We ran DFT (r2SCAN) on the (0001) surface of Ru (R-3m) (17.1 Å film) and found that its workfunction is 5.0 eV. Measurements on Ru (P63/mmc) find a work function of 5.4 eV ((0001) face).
We ran DFT (r2SCAN) on CaZr5N6 (010) (C2/m) (9.7 Å film) and found that its workfunction is 2.6 eV.